First-principles data

Formula  Space group  Case  experiment  Functional  Remark  Result
intermetallic TiVZn₆  P6̄m2  neutral Vac_Zn (site 2 of 2), 24-atom cell  -  PBEsol+DMFT  -  largest paramagnetic-state d-shell local moment at long times 2.485 μ_B; largest instantaneous d-shell magnetic moment 3.060 μ_B
intermetallic Ir₃PtAl₄  P4/mmm  -  -  vdW-DF2  -  density of states N(E) averaged over approximately EF ± 0.4 eV 0.203 states/eV per atom
nickel antimonide Ni₃Sb  Pm3̄m  (1 1 1) surface plane, 8.5 Å film  -  LDA  -  E_vac − EF 4.86 eV
AuAg3  C2/m  -  -  GGA-PBEsol  -  density of states N(E) averaged over approximately EF ± 0.4 eV 0.262 states/eV per atom
tin disulfide (SnS₂)  I4̄2d  Bi_Sn, 1 in 10  undoped SnS2 (P-3m1): band gap = 2.28 eV (single crystal, XPS and inverse photoemission)  DD-r²SCANH  doubtful  calculated maximum gap around the Fermi energy 1.552 eV
magnesium zinc sulfide MgZnS₂  P4̄m2  Ga_Zn, 1 in 8  -  LMBJ  -  net magnetic moment of the simulation cell (spin only) 1 μ_B; largest local magnetic moment (spin contribution) 0.349 μ_B
scandium gallium arsenide Sc₁₀Ga₃As₃  P6̄2m  Si_Ga, 1 in 6  -  r²SCAN+SOC  -  density of states N(E) averaged over approximately EF ± 0.4 eV 0.634 states/eV per atom
Sn4Ge4TeSSe6  Pm  -  -  SevenNet-l3i5 (machine-learned potential)  -  G_Hill 12.27 GPa; polycrystalline Young's modulus (Hill) 32.52 GPa; highest Γ-point phonon frequency of the simulation cell 210.6 1/cm; Poisson's ratio (Voigt–Reuss–Hill average) 0.325; polycrystalline longitudinal sound velocity 2.942 km s⁻¹; vt (polycrystal) 1.497 km s⁻¹
RhGe  Pnma  -  band gap = 0 eV (a metal, no gap)  GGA-PBEsol  -  calculated VBM–CBM gap 0.00 eV
iron gallium germanide Fe₁₄GaGe  Cmmm  neutral V_Fe (site 2 of 6), 32-atom cell  -  r²SCAN+rVV10  -  density of states N(E) averaged over approximately EF ± 0.4 eV 0.597 states/eV per atom; spin polarization near EF -41.67 %; net magnetic moment of the simulation cell (spin only) 70.86 μ_B; largest local magnetic moment (spin contribution) 2.952 μ_B
CdCu₂S₄Si  Pmn2₁  Bi_S (site 1 of 3), 1 in 16  -  vdW-DF-cx+U  -  net magnetic moment of the simulation cell (spin only) 0.950 μ_B; largest local magnetic moment (spin contribution) 0.339 μ_B
Ca4BiTe2I  I4/mmm  (100) surface, 12.7 Å film  -  GGA-PBEsol  -  calculated VBM–CBM gap 1.11 eV
titanium tin platinum selenide TiSnPt₂Se₈  -  nanosheet  -  HSE03  -  calculated maximum gap around the Fermi energy 1.078 eV; calculated gap between the highest occupied and lowest unoccupied levels 1.078 eV
Ba2ZrPdO6  Fm-3m  Ta substituting for Zr, 1 in 4  -  optB88-vdW+U  doubtful  net magnetic moment of the simulation cell (spin only) 0.054 μ_B; largest local magnetic moment (spin contribution) 0.011 μ_B
intermetallic YHg₃  P6₃/mmc  Au_Hg, 1 in 18  -  PET-MAD-S 1.6 (machine-learned potential)  -  substitution energy -0.40 eV
AsSe₃Y₄  Cmmm  neutral V_Se (site 2 of 2), 32-atom cell  -  r²SCAN  -  average outward breathing displacement of the defect's nearest neighbours -0.035 Å; largest displacement magnitude among host-lattice atoms 0.051 Å